Calculated properties

| crystal | space group | system | theory | remark | result | measured |
|---|---|---|---|---|---|---|
| K2Na2SnO4 | C2/m | - | SCAN | doubtful: it includes the strain energy of another functional's geometry | energy of formation -1.67 eV per atom | - |
| RuAl3 | Pm-3n | - | DFT-PBEsol | - | resistivity at 300 K 14.8 μΩ cm | - |
| In2Al3GaAs4P2 | Cm | external pressure of 4 GPa | DFT (r2SCAN) | - | volume 22.6 Å³ per atom | - |
| WMoIrCo | Pmmm | - | optPBE-vdW | - | density of states within about 0.2 eV of the Fermi level 0.592 states/eV per atom; mean Fermi velocity 5.635 10⁵ m/s | - |
| PbGe2SSe2 | P-3m1 | - | hybrid DFT (HSE06) | - | calculated band gap 0.28 eV | - |
| YNiB2 | Amm2 | at 2 GPa | hybrid DFT (HSE06) | - | calculated band gap 0.00 eV | - |
| Si7C | I-42m | external pressure of 2.5 GPa | MEAM (force field) | - | volume 17.2 Å³ per atom | - |
| Mg2CdZnSe2S2 | Amm2 | - | hybrid DFT (HSE06) | - | energy of mixing from Mg2CdZnSe4 and Mg2CdZnS4 in the Amm2 structure 8.059 meV/atom | - |
| CdSnPAs | I212121 | (100)-plane biaxial strain: +2%, cell clamped out of plane | hybrid DFT (HSE06) | - | calculated smallest direct gap 0.527 eV; energy relative to the unstrained cell 8.123 meV/atom; mean in-plane stress, positive in tension 2.462 GPa | - |
| B7P4Sb3 | R3m | - | DFT (r2SCAN) | without LO-TO splitting | top optical phonon 793 cm⁻¹ | - |
| Mg2ZrN2 | P-3m1 | - | DFT (r2SCAN) | without LO-TO splitting | top optical phonon 490 cm⁻¹ | - |
| In2B2NSb3 | P3m1 | - | PET-OMAD-S (machine-learned potential) | - | bulk modulus 63 GPa | - |
| W3Mo3SnGe | R3 | on the lattice of Nb3Mo3SnGe | HISS | - | density of states within about 0.2 eV of the Fermi level 0.432 states/eV per atom | - |
| RbCdLaF6 | P312 | - | DFT-PBEsol | - | bulk modulus 22 GPa | - |
| PtAl4 | I4/mmm | - | DFT (r2SCAN) | - | density of states within about 0.2 eV of the Fermi level 0.319 states/eV per atom; shear modulus (Hill average) 69.14 GPa; Young's modulus (Hill average) 174.2 GPa; elastic constant C11 242.1 GPa; elastic constant C12 47.74 GPa; elastic constant C13 65.11 GPa | - |
| CsIF | I4/mmm | - | DD-r2SCANH | - | calculated smallest direct gap 4.561 eV | - |
| SnSTe | P-3m1 | - | optB88-vdW | - | lowest optical phonon at the zone centre (negative if imaginary) 27.82 cm⁻¹ | - |
| Mg6Ag2Pd | P-3m1 | - | DFT-PBEsol | - | lowest optical phonon at the zone centre (negative if imaginary) 50.22 cm⁻¹; resistivity from phonons at 300 K (in the basal plane) 5.349 μΩ cm; resistivity from phonons at 300 K (along c) 6.620 μΩ cm; electron-phonon coupling constant λ 0.259; electrons' mean free path at 300 K 19.15 nm | - |
| ZrTi3Te8 | R-3m | -1.5% [1-100] uniaxial strain, lateral dimensions fixed | DFT (LDA) | - | density of states within about 0.4 eV of the Fermi level 0.491 states/eV per atom | - |
| Na2AcBiSe4 | P2/m | - | r2SCAN+SOC | - | calculated band gap 1.39 eV | - |
| LiZnSBr | P3m1 | - | PET-OMat-S (machine-learned potential) | - | elastic constant C44 11.15 GPa; Poisson's ratio (Hill average) 0.312; longitudinal speed of sound in a polycrystal 4.282 km/s; transverse speed of sound in a polycrystal 2.238 km/s; elastic Debye temperature 264.5 K | - |
| Cd2C | Fm-3m | - | r2SCAN+D4 | - | volume 16.3 Å³ per atom | - |
| SiCN2 | Pmn21 | - | DFT-PBEsol | - | volume 8.9 Å³ per atom | - |
| TiZrTa2Ge2 | I4mm | - | PET-MAD-S 1.6 (machine-learned potential) | - | energy of formation -0.61 eV per atom | - |
| Li3MoS3F3 | R3 | - | DFT-PBEsol | - | volume 14.9 Å³ per atom | - |
| V7Rh | Im-3m | - | DFT (r2SCAN) | - | electron-phonon coupling constant λ 1.108; electrons' mean free path at 300 K 2.591 nm | - |
| 2H-ScCuO2 | P63/mmc | -1% [0001] uniaxial strain | DFT (r2SCAN) | - | volume 12.7 Å³ per atom | unstrained ScCuO2 (P63/mmc): volume 12.78 Å³/atom (200 K, diffraction) |
| In5NP3As | Imm2 | -1% uniaxial strain along [100] | r2SCAN-L | doubtful: the gap is so narrow that the bands may be crossed or inverted | calculated band gap 0.02 eV | - |
| wolframite-type GaTaO4 | - | -0.5% [100] uniaxial strain | hybrid DFT (HSE06) | - | calculated band gap 5.16 eV | unstrained GaTaO4 (P2/c): band gap 4.61 eV (powder, diffuse reflectance) |
| FeRuGa6 | Pmn21 | - | DFT (r2SCAN) | - | hole mass (harmonic mean over directions) 0.887 m_e; highest zone-centre vibration of the computed cell 336.1 cm⁻¹; energy of mixing from FeGa3 and RuGa3 in the P42/mnm structure 5.405 meV/atom | - |
| In3Ga4P4As3 | R3m | - | DFT (r2SCAN) | - | lattice constant a 4.054 Å; lattice constant c 69.84 Å; density 4.870 g/cm³; mean distance to the nearest neighbour 2.445 Å | - |
| Zn2SnGeP4 | I-4 | - | DFT (LDA) | - | energy of formation -0.19 eV per atom | - |